According to PBEsol, NiSnBi [R3̄m, #166] has an atomic volume of 22.4 A^3/atom.

At the r2SCAN level, PdBiAs [P2₁3, #198] shows an atomic volume of 21.9 A^3/atom.

At the MACE-MPA-0 (machine-learned potential) level, Be₂Cd₂STe₃ [Pmm2, #25] shows an atomic volume of 26.7 A^3/atom.

At the HSE06 level, Sc2Rh4ZnIn [C2/m] shows an atomic volume of 15.6 A^3/atom.

According to r²SCAN+D3(BJ)-ATM, NbTeSe [Cm, #8] has an atomic volume of 25.2 A^3/atom.

According to r2SCAN, MgCuP [P4/nmm, #129] has an atomic volume of 15.0 A^3/atom.

Experimentally, IrGe (Pnma) has a volume of 15.37 Å³/atom (diffraction). According to r2SCAN, IrGe [Pnma, #62] has an atomic volume of 15.7 A^3/atom.

At the PBEsol level, HfMoGe [Pnma, #62] shows an atomic volume of 16.8 A^3/atom.

According to r²SCAN+D3(BJ), NaLaTiO4 [P4/nmm] has an atomic volume of 13.1 A^3/atom.

According to r2SCAN, YErNi₆Si₄ [P6/mmm, #191] (remark: not the ground state; doubtful) has an atomic volume of 13.7 A^3/atom.

According to PET-OMat-S (machine-learned potential), Sn₆TeSe₃S₄ [P1, #1] has an atomic volume of 28.8 A^3/atom.

At the SevenNet-0 (machine-learned potential) level, Sc₈AsP₃Se₄ [R3̄m, #166] shows an atomic volume of 20.1 A^3/atom.